We ran rigid-ion Morse (force field) on ordered Sn<sub>0.75</sub>Ge<sub>0.25</sub>O<sub>2</sub> (C2/m) (-1.5% (001) biaxial strain) and found that its volume is 11 A^3/atom. When ordered ZnS<sub>0.25</sub>Se<sub>0.5</sub>Te<sub>0.25</sub> (P3m1) is calculated with PBE0, the theoretical E<sub>gap</sub> is 2.1 eV. When BaZnSe<sub>2</sub> (P3m1) (external pressure of 1.5 GPa) is calculated with r2SCAN+rVV10, the theoretical E<sub>g</sub> (direct) is 1.428 eV. We ran GW (G₀W₀@PBE) on BN (Fmm2) (-1.5% (010) biaxial strain) and found that its theoretical E<sub>g</sub> (direct) is 6.375 eV. When BN (hexagonal (h-BN), P63/mmc) is measured, the smallest direct gap is 6.4 eV (film, 300 K, photocurrent spectroscopy). We ran PBE on KCu2PBr (I4mm) (at 2 GPa) and found that its N(E) within ~0.2 eV of E<sub>F</sub> is 0.257 states/eV per atom. When Ga<sub>2</sub>AlN<sub>2</sub>As (P3m1) is calculated with r2SCAN+D3(BJ), the theoretical E<sub>gap</sub> is 0.0 eV. We ran rSCAN on Te (Pm-3m) ((001) in-plane biaxial strain of +2%, no out-of-plane cell relaxation) and found that its N(E) within ~0.2 eV of E<sub>F</sub> is 0.570 states/eV per atom, its avg. Fermi velocity v<sub>F</sub> is 15.38 10⁵ m/s and its average in-plane normal stress (+ tensile, − compressive) is 2.299 GPa. When ordered Mg<sub>0.4</sub>Cd<sub>0.6</sub>Te (R3m) (under uniaxial strain of -2% in the [0001] direction) is calculated with r2SCAN, the harmonic mean of the directional hole effective masses is 0.358 m_e, the E(ε) − E(0) is 2.280 meV/atom and the uniaxial stress (tension positive) is -0.989 GPa.